* w-boron nitride, (112̄0) surface, 5.1 Å slab: GGA-PBEsol calculated smallest direct gap 3.855 eV; vs lab value: BN (hexagonal (h-BN), P63/mmc): smallest direct gap 6.45 eV (film, doped, 300 K, photocurrent excitation spectroscopy)
* Ag3O4 (space group P21/c), (010) surface, 4.6 Å film: GGA-PBEsol work function 6.35 eV
* SnSi₄C₃Ge₂ (space group P3m1), neutral Ge_{C} (site 2 of 3), vs. pure elements, 30 atoms/cell: GGA-PBEsol defect formation energy -0.36 eV
* GaVC₂ (space group P6₃mc): GGA-PBE lowest optical phonon at the zone centre (negative if imaginary) 81.09 cm⁻¹
* ZnPb (space group Pm-3m): GGA-PBE energy of formation 0.17 eV/atom
* SnPbGe₆Te₈ (space group Cm): revPBE hole mass (harmonic mean over directions) 0.247 m_e
* AgBi₂S₃Br (space group P2₁/m), (010) surface, 10.0 Å slab: HSE06@PBE electron affinity 3.93 eV
* HgZnSeTe (space group P3m1), (11-20) surface, 6.5 Å film: GGA-PBEsol surface energy 0.23 J/m2
* KInTe₂ (space group I4/mcm), (101) surface, 5.7 Å slab: GGA-PBE ionization energy 4.51 eV
* TaS (space group P-6m2), (11-20) surface, 9.8 Å film: GGA-PBE calculated band gap 0.00 eV
* Ga2TeSe, sheet: DFT-LDA (remark: doubtful) electron affinity 3.93 eV
* Ta₆C₂N (space group P312), Se_{C} (site 1 of 2), site fraction 1/6: GGA-PBE (remark: doubtful: it includes the strain energy of another functional's geometry) substitution energy 4.50 eV
* lithium aluminum disulfide (LiAlS₂) (space group R3m): PBE+D3(BJ) calculated widest gap near the Fermi level 1.489 eV, calculated gap between filled and empty levels 1.489 eV
* TaSn2S6 (space group P-3m1): GGA-PBE density of states within about 0.4 eV of the Fermi level 0.209 states/eV per atom
* titanium trialuminide (TiAl₃) (space group C2/m), neutral V_{Al} (next to 12 Al), 24-atom cell, Ti-rich growth conditions: GGA-PBE (remark: doubtful: it includes the strain energy of another functional's geometry) defect formation energy 0.59 eV
* ordered AlP₀.₅As₀.₅ (space group R3m), (112̄0) surface, 17.9 Å slab: GGA-PBE electron affinity 4.41 eV
* Ti₂VN₃ (space group I4/mmm): r²SCAN energy of formation -1.72 eV/atom
* Si3Ge3N8 (space group C2): SevenNet-0 (machine-learned potential) bulk modulus 220 GPa
* InAlS₃ (space group Cm): PBE+D3(BJ) lowest optical phonon at the zone centre (negative if imaginary) 43.45 cm⁻¹
* LiVO2 (space group P4/mmm): GGA-PBEsol density of states within about 0.4 eV of the Fermi level 0.519 states/eV per atom, largest spin moment on one atom 1.007 μB
* zircon-type hafnium orthosilicate, (110) surface, 4.7 Å slab: GGA-PBEsol surface energy 1.39 J/m2
* chalcopyrite silver indium ditelluride, (110) surface, 9.1 Å slab: revTPSS electron affinity 4.00 eV
* C15 TiCo₂: GGA-PBEsol density of states within about 0.4 eV of the Fermi level 1.393 states/eV per atom
* ordered WGe₀.₂₅Si₁.₇₅ (space group Amm2), Zn_{Si} (site 3 of 5), site fraction 1/14: GGA-PBEsol density of states within about 0.4 eV of the Fermi level 0.241 states/eV per atom
* hcp gadolinium metal (space group P6₃/mmc): GGA-PBE lattice constant a 3.644 Å, lattice constant c 5.828 Å, density 7.792 g/cm³, mean distance to the nearest neighbour 3.594 Å, shortest distance between two atoms 3.594 Å; vs lab value: a = 3.629, c = 5.759 Å (hcp, 293 K), density 7900.4 kg/m³ (298 K)
* Cd2Hg2SeTe3 (space group P3m1), As substituting for Se, 1 in 4: DFT-LDA (remark: doubtful: it includes the strain energy of another functional's geometry) substitution energy 0.97 eV
* W₃NbC₃ (space group Cm): GGA-PBE density of states within about 0.4 eV of the Fermi level 0.369 states/eV per atom
* alpha-TiPt, Ag_{Pt}, site fraction 1/16: r²SCAN density of states within about 0.4 eV of the Fermi level 0.899 states/eV per atom
* cadmium(II) chloride (CdCl₂) (space group R3̄m), two-dimensional (2D) nanosheet, 2 layers thick: DFT-LDA ionization energy 8.11 eV
* zinc orthosilicate (Zn₂SiO₄) (space group Pbam), (010) surface, 14.1 Å slab: GGA-PBEsol calculated smallest direct gap 1.943 eV; vs lab value: bulk Zn2SiO4 (willemite, R-3): band gap 5.4 eV
* ScGaAl₂N₄ (space group Cm), neutral Scᵢ, 32-atom supercell: GGA-PBEsol calculated widest gap near the Fermi level 1.094 eV, calculated gap between filled and empty levels 0.000 eV
* PtCu (space group R3̄m): r²SCAN density of states within about 0.2 eV of the Fermi level 0.463 states/eV per atom, mean Fermi velocity 7.142 10⁵ m/s